First-principles data

rock-salt hafnium monocarbide
functional: PBEsol
ν$_{VRH}$: 0.196
aggregate compressional wave velocity V$_{P}$: 6.306 km/s
aggregate shear-wave velocity V$_{S}$: 3.878 km/s
θ$_{D}$^el: 553.3 K
expt.: Poisson's ratio = 0.18 (298 K), Debye temperature = 549 K (calorimetric, per gram-atom of alloy, low-temperature heat capacity)

Na2O in Fm-3m, at 7.5 GPa
functional: PBEsol
ν$_{VRH}$: 0.287
aggregate compressional wave velocity V$_{P}$: 6.951 km/s
aggregate shear-wave velocity V$_{S}$: 3.796 km/s
θ$_{D}$^el: 542.9 K

α-cesium chloride in Pm$\bar{3}$m, pressure: 3 GPa
functional: PBEsol
ν$_{VRH}$: 0.275
aggregate compressional wave velocity V$_{P}$: 3.506 km/s
aggregate shear-wave velocity V$_{S}$: 1.954 km/s
θ$_{D}$^el: 208.6 K
expt.: CsCl (CsCl structure, Pm-3m) at ambient pressure: transverse speed of sound = 1.585 km/s (polycrystal, derived from elastic constants and density, VRH average); CsCl (CsCl type, Pm-3m) at ambient pressure: longitudinal speed of sound = 2.82 km/s (286 K, Hill average from single-crystal constants, ultrasonic pulse), Debye temperature = 160.5 K (298 K, from elastic constants, Hill average from single-crystal constants); CsCl (Pm-3m) at ambient pressure: Poisson's ratio = 0.27

half-Heusler hafnium nickel tin in F$\bar{4}$3m
functional: PBEsol
ν$_{VRH}$: 0.251
aggregate compressional wave velocity V$_{P}$: 4.854 km/s
aggregate shear-wave velocity V$_{S}$: 2.799 km/s
θ$_{D}$^el: 351.1 K
expt.: Poisson's ratio = 0.223 (half-Heusler, polycrystal, RUS)

half-Heusler titanium nickel tin
functional: PBEsol
ν$_{VRH}$: 0.273
aggregate compressional wave velocity V$_{P}$: 5.652 km/s
aggregate shear-wave velocity V$_{S}$: 3.159 km/s
θ$_{D}$^el: 408.3 K
expt.: Poisson's ratio = 0.271 (half-Heusler, polycrystal, hot-pressed), Debye temperature = 417 K (calorimetric, low-temperature specific heat)

rock-salt rubidium fluoride
functional: PBE
ν$_{VRH}$: 0.274
aggregate compressional wave velocity V$_{P}$: 3.415 km/s
aggregate shear-wave velocity V$_{S}$: 1.904 km/s
θ$_{D}$^el: 219.9 K
expt.: Poisson's ratio = 0.276 (298.15 K), longitudinal speed of sound = 3.416 km/s (rock salt, 295 K, Hill average of single-crystal constants, ultrasonic pulse), transverse speed of sound = 1.82 km/s (rock salt, polycrystal), Debye temperature = 222 K (rocksalt, from elastic constants, zero-temperature value from experimental elastic constants)

NaSbF$_{6}$ (sodium hexafluoroantimonate(V)) in Fm$\bar{3}$m, pressure: 2.5 GPa
functional: PBEsol
ν$_{VRH}$: 0.360

cubic boron arsenide
functional: PBE
ν$_{VRH}$: 0.140
aggregate compressional wave velocity V$_{P}$: 7.662 km/s
aggregate shear-wave velocity V$_{S}$: 4.957 km/s
θ$_{D}$^el: 672.0 K
expt.: Poisson's ratio = 0.22 (cubic), Debye temperature = 800 K (zincblende)